* AlGaTe<sub>3</sub> (Cc, #9), -1% biaxial strain in the (100) plane: HSE12s volume 31.8 A^3/atom
* Cd<sub>5</sub>ZnS<sub>2</sub>Te<sub>4</sub> (P3m1, #156): PET-OMAD-S (machine-learned potential) volume 29.8 A^3/atom
* Na3MnH6 (R-3), -2.4% biaxial strain in the (11-20) plane: CHGNet 0.3.0 (machine-learned potential) volume 10.2 A^3/atom
* TiAl<sub>2</sub> (P6/mmm, #191): TM volume 15.7 A^3/atom [experiment: TiAl2 (Cmmm): volume 16.09 Å³/atom (diffraction)]
* KSnP (P3m1): DFT (PBEsol) volume 28.9 A^3/atom
* CoNiMn<sub>2</sub> (P4/mmm, #123): DFT (r2SCAN) volume 12.0 A^3/atom
* Rb<sub>4</sub>IrO<sub>4</sub> (C2/m, #12): hybrid DFT (HSE06) volume 21.9 A^3/atom
* Co<sub>2</sub>Zn<sub>2</sub>Ge (P-3m1, #164): DFT (LDA) volume 12.8 A^3/atom